Computed values

At the PBEsol+D3(BJ) level, Mg₂Hg₂Sr (space group I4/mmm) shows a calculated band gap of 0.00 eV.
According to HISS, Pd3InSn2 (space group Cmmm) has a calculated band gap of 0.00 eV.
At the DFT-PBEsol level, MgAl2Se3S (space group Cm) shows a calculated band gap of 1.97 eV.
At the DFT-HSE06 level, AlPtTa (space group F4̄3m) (-3.6% strain along the [110] axis, no transverse cell relaxation) shows a calculated band gap of 0.79 eV.
According to AM05, CuAu₂SbSe₄ (space group I4̄2m) (at 1.5 GPa) has a calculated band gap of 0.00 eV.
At the CAM-B3LYP level, SnLi₂Na₂O₄ (space group C2/m) (ε_[100] = +1.5%, uniaxial) shows a calculated band gap of 6.82 eV.
According to PBE0+SOC, ordered RbGaSe₀.₅Te₁.₅ (space group C2) has a calculated band gap of 2.76 eV.
At the DFT-HSE06 level, Y₂Ge (space group R3̄m) shows a calculated band gap of 0.00 eV.
According to DFT-HSE06, LiRh2Al (space group Fm-3m) (on the lattice of MnRh2Al) has a calculated band gap of 0.00 eV.
According to DFT-HSE06, ScAgSe2 (space group P-421m) has a calculated band gap of 1.41 eV.
At the DFT-HSE06 level, InBSb₂ (space group P4̄m2) shows a calculated band gap of 0.00 eV.
At the r2SCAN0+SOC level, MgSr₄O₅ (space group I4/mmm) shows a calculated band gap of 5.71 eV.
At the DFT-HSE06 level, AlBN₂ (space group Cm) (at 4.5 GPa) shows a calculated band gap of 4.25 eV.
According to DFT-PBEsol, ordered Ba₀.₅Ca₀.₅AuAg (space group P3̄m1) (at 4 GPa) has a calculated band gap of 0.00 eV.
At the DFT-HSE06 level, Ru₄NbSc (space group F4̄3m) (cell parameters taken from ScNbCo₄) shows a calculated band gap of 0.00 eV.
Experiment gives BeTe (F-43m) a band gap of 2.8 eV (indirect). At the DD-RSH-CAM level, zinc-blende BeTe shows a calculated band gap of 2.89 eV.
According to DFT-HSE06, In₂Ti₃Mg₃ (space group Amm2) has a calculated band gap of 0.00 eV.
According to DFT-HSE06, AlGeSi₆ (space group R3) has a calculated band gap of 0.00 eV.
According to HISS, Au₃Sc₂Ca (space group P4/mmm) (cell parameters taken from CaY₂Au₃) has a calculated band gap of 0.00 eV.
At the DFT-HSE06 level, BaSrS2O8 (space group P-3m1) shows a calculated band gap of 6.80 eV.
In the lab, unstrained CdAg2SiS4 (Pmn21) shows a band gap of 2.56 eV (powder, diffuse reflectance). According to DD-PBE0, wurtz-stannite CdAg₂SiS₄ (+2.4% (010) biaxial strain) has a calculated band gap of 2.29 eV.
At the HSE03 level, Co₃ZnGe₂ (space group P6/mmm) shows a calculated band gap of 0.00 eV.
According to HISS, BiAgBaSe₃ (space group P2₁/m) has a calculated band gap of 1.75 eV.
As measured, unstrained SnZnCu2Se4 (kesterite, I-4) has a band gap of 1.05 eV (300 K, direct). According to B3LYP, kesterite SnZnCu₂Se₄ (+0.5% (100) biaxial strain) has a calculated band gap of 1.04 eV.